GeSb₂SeTe₃, 2D slab by PBE0@PBE (remark: doubtful: the step to a band edge, which was taken from another method's bands, may not hold here) → ionization energy 6.34 eV
SrBaAsI [R3m] by PBE → formation energy -1.69 eV/atom
Ti₃PbSr₂O₉ [P4/mmm] by HSE06 → theoretical band gap 3.23 eV
Li₆AsO₅Cl [F4̄3m], biaxial ε∥ = +1.5%, (001) plane by HSE06@PBE → theoretical smallest direct gap 5.581 eV
MoW₂Si₆ [C222], uniaxial strain ∥ [100]: +1.5% by PBEsol → lattice constant a 4.648 Å, lattice constant b 7.930 Å, lattice constant c 6.570 Å, density 8.670 g/cm³, mean distance to the nearest neighbour 2.557 Å, shortest distance from Mo to its first shell of neighbours 2.565 Å
rutile FeF₂ by MACE-MPA-0 (machine-learned potential) → volume 12.9 Å³/atom; vs measured: volume = 12.17 Å³/atom (diffraction)
Al₇GaN₈ [Cm] by r2SCAN (remark: doubtful: it includes the strain energy of another functional's geometry) → formation energy -1.56 eV/atom
Ti₂CaSrO₆ [Cmmm], (001) plane strained biaxially by +2%, remaining dimensions unchanged by r2SCAN → mean in-plane stress, positive in tension 7.563 GPa
Zr₅Te₂Se₂ [C2/m], (100) plane strained biaxially by +2%, remaining dimensions unchanged by PBE → density of states within about 0.2 eV of the Fermi level 0.636 states/eV per atom, energy relative to the unstrained cell 9.055 meV/atom, mean in-plane stress, positive in tension 2.841 GPa
Al₂Ga₂InAs₅ [Cm] by revTPSS → mean electron effective mass 0.07 m_e
Sn₂CaPbO₆ [P4/mmm], under 16 GPa by PBE → lattice constant a 3.976 Å, lattice constant c 7.955 Å, density 7.667 g/cm³, mean distance to the nearest neighbour 2.144 Å, shortest distance from Sn to its first shell of neighbours 1.971 Å, longest distance from Sn to its first shell of neighbours 2.006 Å
BiTh₂O₂I [P4mm] by MACE-MPA-0 (machine-learned potential) (remark: without LO-TO splitting) → highest zone-center phonon frequency 326 cm-1
AlAgSeS [I2₁2₁2₁] by PBE (remark: doubtful) → hole mass (harmonic mean over directions) 1.118 m_e
VNiCaO₄ [Pmmn] by PBE+U → largest spin moment on one atom 1.750 μB
ZrPtSe4 [P2/m] by PET-OMat-S+D3(BJ) (machine-learned potential) → volume 22.6 Å³/atom
Mg3SbBi [P3m1], +1.6% biaxial strain in the (0001) plane by PBEsol (remark: without LO-TO splitting) → highest zone-center phonon frequency 234 cm-1
Al₈Cu₂CoTi [P422] by SevenNet-0 (machine-learned potential) → lowest optical phonon at the zone centre (negative if imaginary) 46.07 cm⁻¹
HfGeO₄ [P4̄2₁m], biaxial ε∥ = -1.2%, (001) plane by revTPSS → mean electron effective mass 0.39 m_e
AlGaAu₆H₁₂ [R3̄m] by SevenNet-l3i5 (machine-learned potential) → elastic constant C11 24.84 GPa, elastic constant C12 30.78 GPa, elastic constant C13 48.67 GPa, elastic constant C33 362.1 GPa, elastic constant C44 -0.87 GPa
Nb₃Ti₂N₅ [C2/m] by PET-MAD-S 1.6 (machine-learned potential) → shear modulus (Hill average) 128.0 GPa, Young's modulus (Hill average) 332.1 GPa, Poisson's ratio (Hill average) 0.297, longitudinal speed of sound in a polycrystal 7.853 km/s, transverse speed of sound in a polycrystal 4.216 km/s, elastic Debye temperature 645.2 K
KLaTiNbO6 [F-43m], +1.6% uniaxial strain along [111] by PET-MAD-S 1.6 (machine-learned potential) → volume 12.6 Å³/atom
Re4As6S3 [R3m], -2% uniaxial strain along [11-20] by PBEsol → volume 18.3 Å³/atom
Hf₃Ge₃N₈ [P6̄] by r2SCAN → hole mass (harmonic mean over directions) 1.370 m_e
TaBiCa₂O₆ [I4/m] by PBE (remark: doubtful: it includes the strain energy of another functional's geometry) → formation energy -2.42 eV/atom
InGaPAs [R3m], +2.4% biaxial strain in the (0001) plane by LDA (remark: without LO-TO splitting) → highest zone-center phonon frequency 315 cm-1
Si₃C₅ [P4̄3m] by rSCAN → lowest optical phonon at the zone centre (negative if imaginary) 394.5 cm⁻¹
VZrCN [P4/mmm] by MACE-MPA-0 (machine-learned potential) → formation energy -1.00 eV/atom
Ni3Fe [I4/mmm] by PBE (remark: doubtful) → mean Fermi velocity 2.460 10⁵ m/s
PtMnGe [P6₃/mmc] by PBE → volume 15.2 Å³/atom
AgAsSe₂ [R3̄m] by LDA → formation energy -0.05 eV/atom; vs measured: AgAsSe2 (phase not stated): formation enthalpy = -54.4 kJ/mol (298 K, EMF)
rock-salt LiCl [Fm-3m], -1% biaxial strain in the (001) plane by PBE+D4 → volume 16.2 Å³/atom; vs measured: unstrained LiCl (Fm-3m): volume = 17.00 Å³/atom (diffraction)
D023 Al₃Zr, biaxial ε∥ = +4.5%, (001) plane by r2SCAN → lattice constant a 4.178 Å, lattice constant c 16.87 Å, density 3.884 g/cm³, mean distance to the nearest neighbour 2.917 Å, shortest distance from Zr to its first shell of neighbours 2.882 Å, longest distance from Zr to its first shell of neighbours 3.057 Å; vs measured: unstrained Al3Zr (tetragonal, I4/mmm): density = 4.1 g/cm³; unstrained Al3Zr (Al3Zr type (DO23), I4/mmm): a = 4.011, c = 17.32 Å